DFT results

TiW3 (Immm) by LDA -> computed bandgap energy 0.0 eV
Ta$_2$Mo$_3$ (I4/mmm, No. 139), Re$_{Mo}$ (14-fold site), on 1 of 15 sublattice sites by r2SCAN+SOC -> energy of substitution -0.5 eV
In$_5$GaP$_3$As$_3$ (Pmm2, No. 25), Te$_{P}$ (site 3 of 3), on 1 of 6 sublattice sites by HSE06 -> computed largest spacing between adjacent energy levels near the Fermi level 0.586 eV, computed energy gap between occupied and unoccupied states 0.000 eV
Mo2N3 (Cm), neutral Mo vacancy (site 1 of 3), 30-atom cell, N-rich by r2SCAN+D3(BJ)-ATM (remark: doubtful: it includes the strain energy of another functional's geometry) -> E$_{form}$ 5.3 eV
GaAlSSe2 (Cc) by PET-OMAD-S (machine-learned potential) -> V/N 23 A^3/atom
BaBF$_5$ (Pmn2$_1$, No. 31), (100) surface plane, slab thickness = 5.0 Å by PBEsol+D3 -> computed bandgap energy 7.7 eV
Y$_2$Fe$_3$Al (P6$_3$/mmc, No. 194) by PBEsol -> net spin moment 0.6 μ_B/atom
MgPtSn (P-62m, No. 189), (10-10) surface plane, slab thickness = 17.2 Å by r2SCAN+D3(BJ) -> E$_{surf}$ 1.5 J m⁻²
half-Heusler ScNiSb, (110) surface plane, slab thickness = 6.4 Å by HSE06 (remark: doubtful: the run may have ended in a false, metastable or unconverged electronic or spin state) -> electron affinity (EA) 3.7 eV
Cu$_2$SiS$_3$ (Cmc2$_1$, No. 36), vanadium atom occupying a Si lattice site, on 1 of 6 sublattice sites by r2SCAN+rVV10 -> computed largest spacing between adjacent energy levels near the Fermi level 0.512 eV, computed energy gap between occupied and unoccupied states 0.138 eV [lab value: undoped Cu2SiS3 (Cc): band gap = 2.56 eV (powder)]
Pt$_7$Ag$_6$ (R-3m, No. 166), neutral V$_{Ag}$ (16-fold site), 52-atom supercell by r2SCAN+SOC -> density of states within about 0.4 eV of the Fermi energy 0.514 states/eV per atom
RhPdAs, (10-10) slab, ≈11-Å-thick layer with the outermost Pd substituted by Cu, indices in the ordered crystal's lattice basis by HSE06 -> WF 4.5 eV